Compound & Space group & System & Theory & Remark & Highest optical phonon frequency at Γ [cm⁻¹] & measured \\
\hline
Ge3Si7 & R3m & (0001) plane strained biaxially by +1.5%, remaining dimensions unchanged & HSE & without LO-TO splitting & 500 & Ge3Si7 (alloy, Fd-3m): highest zone-centre phonon 499 cm⁻¹ (film, Raman) \\